First-principles data

[DFT-PBE] KScTe₂ (R-3m, #166): crystal density = 4.27 g cm⁻³, ΔE vs. competing phases = -76 meV atom⁻¹, crystal binding energy relative to isolated atoms = 3.72 eV/atom
[r²SCAN+rVV10] AgCrSe₂ (R3m, #160): max. atomic moment = 2.91 μB, saturation magnetic polarisation J_s = 0.00 T, energy of the lowest non-ferromagnetic order relative to the ferromagnetic state = -2 meV per magnetic atom [measured: ordered moment 2.53 μB (for Cr, at 1.5 K, by neutron diffraction, on a powder), saturation moment per atom 0.7 μB (hexagonal delafossite-type, polar R3m, single crystal, in a saturating field, pulsed-field magnetization)]
[r²SCAN+rVV10] Bi₂Sn₂Se₅ (P-3m1, #164): ΔE_f = -0.4 eV/atom
[PBE force theorem] LuHfFe₄ (F-43m, #216), transition: Curie: Weiss constant θ from force-theorem J_ij = 1319 K, magnon bandwidth from the magnetic force theorem = 550 meV, coefficient D of the long-wavelength magnon dispersion ħω ≈ Dq² from the force theorem = 591 meV Å²
[r²SCAN+U] K₃CrF₆ (Fm-3m, #225): max. atomic moment = 2.40 μB, saturation magnetic polarisation J_s = 0.21 T, energy of the lowest non-ferromagnetic order relative to the ferromagnetic state = 0.0 meV per magnetic atom
[DFT-r2SCAN] Yb2ScTaO6 (Fm-3m): crystal density = 8.65 g cm⁻³, ΔE vs. competing phases = 190 meV atom⁻¹, crystal binding energy relative to isolated atoms = 6.61 eV/atom
[DFT-r2SCAN] TlUO₃ (Pm-3m, #221): ΔE_f = -2.8 eV/atom
[DFT-PBE] B2 YbIr: crystal density = 15.64 g cm⁻³, ΔE vs. competing phases = 148 meV atom⁻¹, crystal binding energy relative to isolated atoms = 4.94 eV/atom, total density of states (TDOS) at E_F = 2.46 per eV per atom
[DD-RSH-CAM with spin-orbit coupling] ordered GeSe₀.₅S₀.₅ (P6₃mc, #186): calculated energy gap = 0.4 eV [measured: GeSe0.5S0.5 (alloy, Pnma): band gap 1.38 eV (polarised absorption and photoreflectance)]
[r²SCAN+U] LuUF₈ (P-42m, #111) (remark: the magnetic order is undecided): net magnetization = 0.1 μB per atom
[DFT-r2SCAN] Li7Pt2As3 (P-3m1): shear modulus = 25 GPa, Young's modulus (Y) = 68 GPa
[r²SCAN+rVV10] BiCuI₄ (Imma, #74): crystal density = 5.87 g cm⁻³, ΔE vs. competing phases = 53 meV atom⁻¹, crystal binding energy relative to isolated atoms = 2.43 eV/atom